Calculated properties

LaBN (space group Cmcm) by r²SCAN -> calculated density 6.33 g/cc, decomposition energy (negative if stable) 64 meV per atom, atomisation energy per atom 6.18 eV atom⁻¹, electronic density of states at the Fermi level N(E_F) 0.28 per eV per atom
ZnHfN2 (space group P3m1) by r2SCAN+rVV10 -> magnetization M 0.0 Bohr magnetons per atom
Ba₂TiO₄ (space group P2₁/c) by r2SCAN+rVV10 -> enthalpy of formation -3.4 eV atom⁻¹ [experimental value: formation enthalpy = -2243 kJ/mol]
Zr₃₅Ti₃₆MnAl₃₆ (space group R-3m) by PBEsol (remark: the magnetic order is undecided) -> maximum magnetic moment on an individual atom 2.94 Bohr magnetons, saturation magnetic polarisation J_s 0.01 T, absolute spin polarisation at the Fermi level 1 %